Computed values

Crystal; Space group; System; expt.; Functional; Remark; Calculated bandgap [eV]
ZrTa4C5; C2/m; -; -; LDA; -; 0.00
beta-nickel monoaluminide; -; -2% biaxial strain in the (110) plane; unstrained NiAl (CsCl structure, Pm-3m): band gap 0 eV (metallic, no gap); PBE; -; 0.00
LiNd2AgBi4; P-4m2, tetragonal; -; -; PBE; -; 0.00
Al6S7; P21/m; -; -; HSE06; doubtful: the step to a band edge, which was taken from another method's bands, may not hold here; 0.49
HZO (HfZrO4); R-3m, rhombohedral; -; -; PBE; -; 3.44
NaAuO; Cmme; on the lattice of InAuO; -; r2SCAN; -; 1.91
GaS; -; sheet, on the lattice of GaSe; -; PBE0@PBE; -; 3.16
ZrHf2S4Se2; P3m1, trigonal; +1% biaxial strain in the (0001) plane, other dimensions held; -; PBE0; -; 1.96
Ge5STe4; Cm, monoclinic; -; -; GW (G0W0@PBE); -; 0.63
CoNiSSe; P-6m2; -; -; PBE; -; 0.00
Ge2Sc2Te5; P-3m1, trigonal; -; -; HSEsol; -; 1.10
MgCdHg2Te4; Pmm2; +1.5% uniaxial strain along [001], other dimensions held; -; PBE; doubtful: the gap is so narrow that the bands may be crossed or inverted; 0.13
VWSi4; Cmmm; +1% uniaxial strain along [100]; -; PBEsol; -; 0.00
Ba3Hf3Al2As2; P-4m2, tetragonal; -; -; r2SCAN+rVV10; -; 0.00
Ga2PAs; P3m1, trigonal; at 4.5 GPa; Ga2PAs (alloy, F-43m) at ambient pressure: band gap 2.0 eV (300 K); HSE06@PBE; -; 1.78
YSc2AlN4; Cm, monoclinic; +1% biaxial strain in the (001) plane; -; PBEsol; -; 0.23
CsBaBr3; Pnma; on the lattice of CsPbBr3; -; LDA; -; 4.06
MoSn3S8; R-3m, rhombohedral; -3.6% biaxial strain in the (11-20) plane; -; RPBE; doubtful: the run may have ended in a false, metastable or unconverged electronic or spin state; 0.00
VMoCo2Si2; P-4m2; at 4.5 GPa; -; PBE; -; 0.00
SnGeO4; Cmmm, orthorhombic; +4.5% uniaxial strain along [100], other dimensions held; -; HSE06@PBE; -; 2.18
rhodium(III) sulfide (Rh2S3); R-3c, rhombohedral; at 6 GPa; Rh2S3 (orthorhombic, Pbcn) at ambient pressure: band gap 0.8 eV (thermal gap); HSE06@PBE; -; 1.09
SiGe; Pmma, orthorhombic; -; Si0.5Ge0.5 (alloy, amorphous): optical gap 1.43 eV (film, hydrogenated a-Si,Ge:H, about 50 at.% Ge, magnetron sputtered, Tauc plot); rSCAN; -; 0.59
AuCuIn; P63/mmc; -; -; LDA (VWN); -; 0.00
InH2F; P4/mmm; +0.75% uniaxial strain along [001]; -; PBEsol; -; 0.00
HfSSe; P3m1, trigonal; -; -; r2SCAN+rVV10; -; 1.03
RuIr; Pm-3m, cubic; -; -; optB88-vdW; -; 0.00
WSeTe; -; sheet; -; LDA; -; 1.50
CoRuNi2Ge4; Pm, monoclinic; -2.4% uniaxial strain along [010]; -; PBEsol; -; 0.00
ScBN2; R3m, rhombohedral; -; -; WC; -; 2.47
rock-salt NaBr; Fm-3m; +2.4% biaxial strain in the (001) plane; unstrained NaBr (Fm-3m): band gap 7.7 eV (single crystal); GW (G0W0@LDA); -; 6.38
Pb3HfZrNbO9; P3m1, trigonal; -; -; PBEsol; -; 0.00
indium monosulfide (InS); P63mc, hexagonal; -; InS (β, orthorhombic, Pnnm): band gap 2.07 eV (indirect); HSE06+D3(BJ); -; 0.00